Simulation summary

Crystal	Space group	measured	Theory	Remark	Result
In4GaAs5	R3m	-	MACE-MPA-0+D3(BJ) (machine-learned potential)	-	shear modulus (VRH average) 21.13 GPa; E_Hill 56.50 GPa; stiffness matrix element C11 92.86 GPa; stiffness matrix element C12 42.68 GPa; stiffness matrix element C13 35.97 GPa; stiffness matrix element C33 104.6 GPa
MgCdGe2P4	#82	-	PET-MAD-S 1.6 (machine-learned potential)	-	shear modulus (VRH average) 33.34 GPa; E_Hill 86.04 GPa; highest Γ-point phonon frequency of the simulation cell 374.9 cm⁻¹; enthalpy of mixing ΔH_mix from the I-42d end members CdGeP2 and MgGeP2 -0.466 meV per atom; ν_H 0.290; longitudinal sound speed in the polycrystalline material 5.470 km/s
Ga4Al2SbPAs4	#5	-	MACE-MPA-0 (machine-learned potential)	-	shear modulus (VRH average) 33.19 GPa; E_Hill 85.42 GPa; highest Γ-point phonon frequency of the simulation cell 378.8 cm⁻¹; enthalpy of mixing ΔH_mix from the C2 end members Ga2AlPAs2 and Ga2AlSbAs2 1.538 meV per atom
GeSi3O8	#10	-	SevenNet-l3i5+D3(BJ) (machine-learned potential)	-	shear modulus (VRH average) 173.8 GPa; E_Hill 429.2 GPa
ferroelectric LiTaO3	#161	shear modulus 92.02 GPa (trigonal, 298 K, Hill average of single-crystal elastic constants), Young's modulus 200 GPa (approximate value), C11 228 GPa (single crystal), C12 47 GPa (single crystal, 298 K, constant field), C13 79 GPa, C33 271 GPa (single crystal, 298 K, constant field)	PBE	-	shear modulus (VRH average) 84.48 GPa; E_Hill 206.3 GPa; stiffness matrix element C11 223.3 GPa; stiffness matrix element C12 50.73 GPa; stiffness matrix element C13 77.56 GPa; stiffness matrix element C33 259.4 GPa
ScInAl2N4	#166	-	PET-MAD-S 1.6+D3(BJ) (machine-learned potential)	-	shear modulus (VRH average) 158.2 GPa; E_Hill 386.7 GPa; stiffness matrix element C11 462.3 GPa; stiffness matrix element C12 135.0 GPa; stiffness matrix element C13 92.91 GPa; stiffness matrix element C33 519.2 GPa
Y6FeCu3	#174	-	MACE-MPA-0 (machine-learned potential)	-	shear modulus (VRH average) 18.94 GPa; E_Hill 50.78 GPa; highest Γ-point phonon frequency of the simulation cell 265.6 cm⁻¹; enthalpy of mixing ΔH_mix from the P63/m end members Y3Cu2 and Y3Fe2 4.223 meV per atom; ν_H 0.341; longitudinal sound speed in the polycrystalline material 3.791 km/s
AlBAs2	#115	-	PBE+D3	-	shear modulus (VRH average) 63.38 GPa; E_Hill 153.7 GPa; ν_H 0.212; longitudinal sound speed in the polycrystalline material 6.381 km/s; polycrystalline transverse sound velocity 3.857 km/s; elastic-constant Debye temperature T_D 481.9 K
Sn3CSi8	#8	-	PET-OMAD-S (machine-learned potential)	-	shear modulus (VRH average) 42.53 GPa; E_Hill 108.7 GPa; highest Γ-point phonon frequency of the simulation cell 683.0 cm⁻¹; enthalpy of mixing ΔH_mix from the Cm end members SnSi2 and CSi2 20.50 meV per atom; ν_H 0.278; longitudinal sound speed in the polycrystalline material 5.947 km/s
Cd3HgSSe3	R3m	-	PBEsol	-	shear modulus (VRH average) 15.44 GPa; E_Hill 42.29 GPa; stiffness matrix element C11 79.52 GPa; stiffness matrix element C12 43.48 GPa; stiffness matrix element C13 39.13 GPa; stiffness matrix element C33 82.96 GPa
WMoC	#14	-	PET-MAD-S 1.6 (machine-learned potential)	-	shear modulus (VRH average) 115.0 GPa; E_Hill 305.4 GPa
alpha-Sn	-	C11 69 GPa (cubic, single crystal), C12 29.3 GPa (inelastic neutron scattering), C44 36.2 GPa (gray tin, 300 K); Sn (I41/amd): Poisson's ratio 0.33 (293 K, annealed); Sn (tetragonal, I41/amd): shear modulus 20.4 GPa (polycrystal); Sn (β, I41/amd): Young's modulus 49.9 GPa (293 K)	PET-OMat-S (machine-learned potential)	-	shear modulus (VRH average) 17.57 GPa; E_Hill 44.93 GPa; stiffness matrix element C11 48.68 GPa; stiffness matrix element C12 26.43 GPa; stiffness matrix element C44 23.87 GPa; ν_H 0.279
In4Se3S	#6	-	MACE-MPA-0+D3(BJ) (machine-learned potential)	-	shear modulus (VRH average) 17.05 GPa; E_Hill 42.89 GPa; ν_H 0.258
NaLiTaNbO6	#146	-	PBEsol	-	shear modulus (VRH average) 37.69 GPa; E_Hill 98.24 GPa; stiffness matrix element C11 211.5 GPa; stiffness matrix element C12 112.4 GPa; stiffness matrix element C13 23.16 GPa; stiffness matrix element C33 100.8 GPa
AuGaAl	#99	-	MACE-MPA-0 (machine-learned potential)	-	shear modulus (VRH average) 10.78 GPa; E_Hill 30.75 GPa; stiffness matrix element C11 66.79 GPa; stiffness matrix element C12 63.43 GPa; stiffness matrix element C13 70.82 GPa; stiffness matrix element C33 120.2 GPa
LaSiGeNbO8	#119	-	PBEsol	-	shear modulus (VRH average) 52.76 GPa; E_Hill 143.5 GPa; stiffness matrix element C11 293.9 GPa; stiffness matrix element C12 56.89 GPa; stiffness matrix element C13 112.2 GPa; stiffness matrix element C33 442.5 GPa
Ga6P5N	#157	-	PET-OMat-S (machine-learned potential)	-	shear modulus (VRH average) 54.21 GPa; E_Hill 133.8 GPa; highest Γ-point phonon frequency of the simulation cell 506.1 cm⁻¹; enthalpy of mixing ΔH_mix from the P3m1 end members GaP and GaN 62.65 meV per atom; ν_H 0.234; Vickers hardness (empirical model) 8.186 GPa
ZrVB4	#71	-	MACE-MPA-0 (machine-learned potential)	-	shear modulus (VRH average) 207.1 GPa; E_Hill 480.4 GPa; highest Γ-point phonon frequency of the simulation cell 851.5 cm⁻¹; enthalpy of mixing ΔH_mix from the P6/mmm end members ZrB2 and VB2 103.0 meV per atom; ν_H 0.160; longitudinal sound speed in the polycrystalline material 9.555 km/s
InMo3	#225	-	PET-MAD-S 1.6 (machine-learned potential)	-	shear modulus (VRH average) 35.38 GPa; E_Hill 100.4 GPa; highest Γ-point phonon frequency of the simulation cell 214.2 cm⁻¹; ν_H 0.418
BiInSe3	C2/m	-	PET-OMat-S+D3(BJ) (machine-learned potential)	-	shear modulus (VRH average) 17.99 GPa; E_Hill 46.32 GPa
Fe2CoAu	#47	-	EAM (force field)	doubtful: it relaxed to a cell whose proportions differ from the given one's by over 8%	shear modulus (VRH average) 41.20 GPa; E_Hill 113.0 GPa; ν_H 0.372; longitudinal sound speed in the polycrystalline material 4.118 km/s; polycrystalline transverse sound velocity 1.859 km/s; elastic-constant Debye temperature T_D 266.8 K
Au	-	shear modulus 28.5 GPa (polycrystal, hard drawn), Young's modulus 78 GPa (293 K), C11 192.5 GPa (fcc, single crystal, 300 K), C12 157 GPa (single crystal, 298 K, adiabatic), C44 41.95 GPa (fcc, single crystal, 300 K), Poisson's ratio 0.42 (hard drawn)	PET-OMAD-S (machine-learned potential)	-	shear modulus (VRH average) 17.57 GPa; E_Hill 50.86 GPa; stiffness matrix element C11 176.6 GPa; stiffness matrix element C12 152.9 GPa; stiffness matrix element C44 22.93 GPa; ν_H 0.447
Hf2ZrS6	#12	-	PET-OMat-S+D3(BJ) (machine-learned potential)	-	shear modulus (VRH average) 28.79 GPa; E_Hill 70.40 GPa
Hf4Ta2In5	C2/c	-	SevenNet-0 (machine-learned potential)	-	shear modulus (VRH average) 33.34 GPa; E_Hill 91.26 GPa; highest Γ-point phonon frequency of the simulation cell 190.6 cm⁻¹; enthalpy of mixing ΔH_mix from the P63/mmc end members Ta6In5 and Hf6In5 -21.98 meV per atom
In3P2As	P-3m1	-	MACE-MPA-0 (machine-learned potential)	-	shear modulus (VRH average) 31.81 GPa; E_Hill 83.35 GPa; stiffness matrix element C11 114.8 GPa; stiffness matrix element C12 51.17 GPa; stiffness matrix element C13 55.45 GPa; stiffness matrix element C33 104.8 GPa
In3Sn2	C2/m	-	PET-OMAD-S (machine-learned potential)	doubtful: it relaxed to a cell whose proportions differ from the given one's by over 8%	shear modulus (VRH average) 6.71 GPa; E_Hill 19.19 GPa
InGa2Al2As5	#160	-	MACE-MPA-0 (machine-learned potential)	-	shear modulus (VRH average) 28.96 GPa; E_Hill 75.85 GPa; stiffness matrix element C11 114.0 GPa; stiffness matrix element C12 46.39 GPa; stiffness matrix element C13 37.68 GPa; stiffness matrix element C33 126.5 GPa
LiFe6Si2Ge2	R3m	-	PET-OMat-S (machine-learned potential)	-	shear modulus (VRH average) 64.94 GPa; E_Hill 169.5 GPa; highest Γ-point phonon frequency of the simulation cell 472.1 cm⁻¹; enthalpy of mixing ΔH_mix from the R-3m end members LiFe6Ge4 and LiFe6Si4 13.45 meV per atom
rhombohedral LiNbO3	#161	shear modulus 68 GPa, Young's modulus 170 GPa, C11 203 GPa (trigonal, 298 K), C12 55 GPa (single crystal, 298 K), C13 72 GPa, C33 242.4 GPa (single crystal, constant electric field)	AM05	-	shear modulus (VRH average) 62.96 GPa; E_Hill 157.4 GPa; stiffness matrix element C11 189.9 GPa; stiffness matrix element C12 49.09 GPa; stiffness matrix element C13 62.63 GPa; stiffness matrix element C33 220.3 GPa
Cd2HgZn5S8	#6	-	Stillinger-Weber (force field)	-	shear modulus (VRH average) 33.32 GPa; E_Hill 88.11 GPa; highest Γ-point phonon frequency of the simulation cell 462.0 cm⁻¹; enthalpy of mixing ΔH_mix from the Pm end members Hg3Zn5S8 and Cd3Zn5S8 0.348 meV per atom; ν_H 0.322; longitudinal sound speed in the polycrystalline material 5.124 km/s
CdZn3Se2Te2	#35	-	PET-OMAD-S (machine-learned potential)	-	shear modulus (VRH average) 21.37 GPa; E_Hill 56.35 GPa
Si3GeC4	P-43m	-	r2SCAN	-	shear modulus (VRH average) 191.0 GPa; E_Hill 444.2 GPa; enthalpy of mixing ΔH_mix from the F-43m end members SiC and GeC 7.118 meV per atom; ν_H 0.163; Vickers hardness (empirical model) 28.84 GPa; longitudinal sound speed in the polycrystalline material 10.95 km/s